EuGe2-type calcium disilicide (space group P-3m1) was studied in rev-vdW-DF2, where its cell volume per atom equals 21 Å³ per atom. In experiments on it, the volume is 22.25 Å³/atom (diffraction).
Within vdW-DF-cx, InGeTe (space group R-3m) is found to have a cell volume per atom of 31 Å³ per atom.
ordered ZnTe0.25Se0.75 (space group Pmn2_1) was studied in r2SCAN+rVV10, where its cell volume per atom equals 24 Å³ per atom.
K4ZnAs2 (space group R-3m) was studied in HSE06+D3, where its cell volume per atom equals 34 Å³ per atom. In experiments on it, the volume is 36.67 Å³/atom (293 K, diffraction).